Calculated properties

Task: estimate the PBEsol result for body-centered cubic niobium.
Answer: V/N 17.5 Å³ per atom
Measurements on Nb (Im-3m) find a volume of 18.56 Å³/atom (diffraction).

Q: What does PBE+U give for GdFe4Ga8 (space group #139)?
A: The V/N is 14.9 Å³ per atom.

Q: What does GFN1-xTB (tight binding) give for Ni4GeSi3 (space group #6) ((001)-plane biaxial strain: +3%) (remark: doubtful: it relaxed to a cell whose proportions differ from the given one's by over 8%)?
A: The V/N is 14.1 Å³ per atom.

Q: What does PBEsol give for Ga3NPAs (space group #156) ((11-20)-plane biaxial strain: +1.2%)?
A: The density of states within about 0.2 eV of the Fermi energy is 0.089 states/eV per atom, the E_strain is 3.013 meV atom⁻¹ and the mean in-plane stress (negative in compression) is 2.095 GPa.

Q: What does HSE06 give for cadmium oxide (space group #194)?
A: The computed minimum direct energy gap is 0.955 eV.
Experimentally, CdO (Fm-3m) has a smallest direct gap of 2.28 eV.

Task: estimate the PBE+D3(BJ) result for TaVSe5 (space group #6).
Answer: V/N 27.4 Å³ per atom

Q: What does PBEsol give for CaV4O8 (space group #166)?
A: The cell length a is 5.639 angstrom, the c-axis lattice parameter is 16.96 angstrom, the volumetric mass density is 3.967 g/cm3 and the average distance from each atom to its closest neighbor is 1.979 angstrom.

Task: estimate the PBEsol result for Au4In7Sb (space group Amm2) (at 1 GPa).
Answer: density of states within about 0.4 eV of the Fermi energy 0.320 states/eV per atom

Q: What does GFN1-xTB (tight binding) give for h-boron nitride (sheared by +3.6% between the [1-100] and [11-20] axes)?
A: The E_strain is 11.21 meV atom⁻¹ and the tangential stress is 10.86 GPa.

Task: estimate the r²SCAN result for Si2GeSn (space group P3m1) (-3% biaxial strain in the (0001) plane).
Answer: cell length a 3.909 angstrom, c-axis lattice parameter 13.88 angstrom, volumetric mass density 4.474 g/cm3, average distance from each atom to its closest neighbor 2.433 angstrom, shortest Sn nearest-neighbour distance 2.578 angstrom and maximum first-shell bond length around tin 2.728 angstrom

Task: estimate the PBE result for Ti2TaNbCo8 (space group #160).
Answer: density of states within about 0.4 eV of the Fermi energy 1.394 states/eV per atom

Q: What does r²SCAN+D3(BJ) give for CsHgAs3O6 (space group #146)?
A: The computed band gap is 2.02 eV.